Simulation summary

Q: What does VASP (RPBE) give for Pt/Ru(0001) at 200 °C?
A: The min. ΔEex with the 2nd layer is 0.61 eV, the metal–adsorbate stretching frequency of CO adsorbed atop is 476 cm-1, the T_desorption is 318 K and the Θ_CO is 0.14 ML.

Task: estimate the r²SCAN+rVV10 result for BeNiF6 (P21/c).
Answer: volume per atom 10 Å3/atom

Q: What does VASP (PBEsol with hybrid band edges) give for AlN doped to 10^16.2 atoms/cm³ with magnesium and to 10^19 atoms/cm³ with indium (grown at 1100 °C, anion share 1)?
A: The acceptor level EA is 1.22 eV.

Q: What does our DFT code (r²SCAN) give for As incorporated in Si(001) at ε = +1% under Sb exposure with Δμ(Sb) = −0.47 eV?
A: The γ_surf is 0.779 J/m², the chemical potential at which the surface clears is -1.10 eV, the average surface stress is -0.117 N/m, the distance to the nearest phase boundary is 0.62 eV and the energy change on segregation is -1.10 eV.

Q: What does r²SCAN+rVV10 give for TlPd2Te3 (R-3m)?
A: The net magnetic moment μ is 0.0 μB/atom.

Task: estimate the r2SCAN meta-GGA result for NaAc4AsTe4 (No. 166).
Answer: volume per atom 36 Å3/atom

Task: estimate the an independent-particle absorption spectrum (r²SCAN+rVV10, shifted to HSE06's gap) result for CuAlSiTe4 (I-4) (gap: HSE06, wavelength: 589, thickness: 500).
Answer: computed energy of the absorption threshold above the fundamental gap 0.38 eV, refractive index at a wavelength of 589 nm 3.34 and birefringence Δn at 589 nm 0.464

Task: estimate the r²SCAN+rVV10 result for RbGeCl3 (No. 11).
Answer: density 2.97 g/cm³, formation energy with respect to competing phases -28 meV per atom and cohesive energy 3.33 eV atom⁻¹

Task: estimate the RPBE result for the (100) surface of LaNi2Sn2 (P4/nmm).
Answer: RPBE-calculated carbon adsorption energy ΔE_C* 2.33 eV

Q: What does r2SCAN meta-GGA give for HoNi2P2 (No. 139)?
A: The volume per atom is 14 Å3/atom.
In experiments on HoNi2P2 (I4/mmm), the volume is 13.83 Å³/atom (diffraction).

Task: estimate the GGA-PBEsol result for Al3InP4 with a thickness of 1 µm and a doping concentration of 1 × 10¹⁵ cm⁻³.
Answer: energy relative to the phase-separated binaries 8.6 meV per atom

Q: What does RPBE give for the Pt-on-Rh(111) slab (strain +2%, temperature 100 °C)?
A: The normalized first moment of the d-projected DOS is -2.38 eV and the min. ΔEex with the 2nd layer is 0.40 eV.

Task: estimate the r2SCAN meta-GGA result for the La2Ru2Al(013) surface (No. 71).
Answer: work function Φ 3.0 eV

Task: estimate the VASP (PBEsol with hybrid band edges) result for B-doped diamond (C) grown at 1700 °C with a dopant concentration of 10^17.3 cm⁻³ (remark: an upper limit).
Answer: log₁₀(compensating charge density/cm⁻³) 12

Q: What does r2SCAN meta-GGA give for ZrP2O7 (No. 58)?
A: The E_form is -2.8 eV atom⁻¹.

Q: What does r2SCAN meta-GGA give for α-GdB3O6?
A: The E_form is -2.9 eV atom⁻¹.

Task: estimate the r²SCAN+rVV10 result for ZnS (No. 129).
Answer: net magnetic moment μ 0.0 μB/atom

Task: estimate the r2SCAN meta-GGA result for TaBO4 (No. 141).
Answer: net magnetic moment μ 0.0 μB/atom

Q: What does VASP (LDA) give for Hg knocked out of GaP at +1.5% strain?
A: The threshold displacement energy is 9.54 eV, the threshold electron energy for displacement is 563 keV, the Frenkel pair formation energy is 4.95 eV and the return barrier is 0.0370 eV.

Task: estimate the RPBE result for the RhGeAs(110) surface (No. 31).
Answer: dissociative adsorption barrier of gas-phase H2 (RPBE) 0.17 eV, H2 dissociation TS energy (RPBE) 0.10 eV and RPBE energy of H2 fragments coadsorbed on neighboring sites 0.06 eV

Q: What does GGA-PBE give for Hg7In2Te10 (P-4m2)?
A: The density is 6.74 g/cm³, the formation energy with respect to competing phases is 39 meV per atom, the cohesive energy is 1.76 eV atom⁻¹ and the DOS at the Fermi level is 0.07 per eV per atom.

Task: estimate the r²SCAN+rVV10 result for KAcRh4As4 (No. 65).
Answer: volume per atom 20 Å3/atom

Q: What does r2SCAN meta-GGA give for Gd3Co2P5 (No. 139) (remark: the magnetic order is undecided)?
A: The net magnetic moment μ is 0.6 μB/atom.

Q: What does our DFT code (LDA) give for TiC on 1.8 nm HfO2 and 0.74 nm SiO2, cap plane with 1 Sc, oxygen plane with 1 N, contact plane with 4 Pt?
A: The gate-source threshold voltage is 1.18 V, the channel sheet charge density is 7.44e-09 10¹²/cm², the gate effective work function is 5.38 eV and the separation work is 3.06 J/m².